{"compound": "tetragonal RuCeSiH", "space_group": "P4/nmm, No. 129", "method": "PBEsol+SOC", "DOS within ~0.2 eV of EF [states/eV per atom]": 1.418, "max. atomic spin moment ms [Bohr magnetons]": 0.277, "maximum absolute m_orb over all atomic sites [Bohr magnetons]": 0.157, "measured": "ordered moment = 1.68 μB (for Ce, 1.5 K, neutron powder diffraction)"}
{"compound": "hexagonal AuYbSb (10-10) surface", "space_group": "P63mc, No. 186", "system": "12.1 Å film", "method": "DFT (r2SCAN)", "remark": "doubtful: the average over energy may be far from the value at the Fermi level itself, and can even change the other way", "DOS within ~0.2 eV of EF [states/eV per atom]": 2.231}
{"compound": "PtAg2Cu4", "space_group": "R3m", "system": "(11-20) surface, 6.8 Å film", "method": "HISS", "DOS within ~0.2 eV of EF [states/eV per atom]": 0.298}
{"compound": "Sr2Ag", "space_group": "C2/m", "system": "(001) surface, 22.5 Å film", "method": "DFT (PBEsol)", "DOS within ~0.2 eV of EF [states/eV per atom]": 0.796}
{"compound": "monoclinic TiHfSe2Te2", "space_group": "Cm, No. 8", "method": "r2SCAN+rVV10", "DOS within ~0.2 eV of EF [states/eV per atom]": 0.209}
{"compound": "rhombohedral AlZn4", "space_group": "R-3m, No. 166", "method": "DFT-LDA", "DOS within ~0.2 eV of EF [states/eV per atom]": 0.283}
{"compound": "Pt5NiGeSi2", "space_group": "I-4m2", "system": "(100) surface, 7.8 Å film", "method": "vdW-DF2", "remark": "doubtful", "DOS within ~0.2 eV of EF [states/eV per atom]": 0.453}
{"compound": "cubic ZnPtRhSc (110) surface", "space_group": "F-43m, No. 216", "system": "8.8 Å film", "method": "DFT (r2SCAN)", "DOS within ~0.2 eV of EF [states/eV per atom]": 0.419}
{"compound": "Bi2AuSr", "system": "(100)-oriented film, about 7 Å thick (on the ordered crystal's own axes), with Ca for the outermost Sr", "method": "BEEF-vdW", "DOS within ~0.2 eV of EF [states/eV per atom]": 0.596}
{"compound": "tetragonal Ti2SiAsTe2", "space_group": "P-4m2, No. 115", "system": "atomically thin sheet, 3 layers", "method": "rVV10", "DOS within ~0.2 eV of EF [states/eV per atom]": 0.368}
{"compound": "CeOBiS2", "space_group": "P4/nmm", "system": "(100) surface, 8.1 Å film", "method": "DFT (PBEsol)", "DOS within ~0.2 eV of EF [states/eV per atom]": 1.681, "electron spin polarization in an energy window around EF [%]": 81.54, "max. atomic spin moment ms [Bohr magnetons]": 0.581}
{"compound": "hexagonal RhHfGe (10-10) surface", "space_group": "P-62m, No. 189", "system": "22.7 Å film", "method": "r2SCAN+SOC", "DOS within ~0.2 eV of EF [states/eV per atom]": 0.572}
{"compound": "tetragonal AgMg3Sr4 (110) surface", "space_group": "P4/mmm, No. 123", "system": "14.3 Å film", "method": "vdW-DF3-opt2", "DOS within ~0.2 eV of EF [states/eV per atom]": 0.890}
{"compound": "Al3NiTi2", "system": "(10-10)-oriented film, about 9 Å thick (on the ordered crystal's own axes), with Pt for the outermost Al", "method": "DFT (PBEsol)", "DOS within ~0.2 eV of EF [states/eV per atom]": 1.005, "electron spin polarization in an energy window around EF [%]": -6.75, "max. atomic spin moment ms [Bohr magnetons]": 0.307}
{"compound": "rhombohedral Zr2NaAsTe2 (11-20) surface", "space_group": "R-3m, No. 166", "system": "7.9 Å film", "method": "DFT (r2SCAN)", "DOS within ~0.2 eV of EF [states/eV per atom]": 0.427}
{"compound": "rhombohedral Au2Pd (11-20) surface", "space_group": "R-3m, No. 166", "system": "8.5 Å film", "method": "BEEF-vdW", "DOS within ~0.2 eV of EF [states/eV per atom]": 0.514}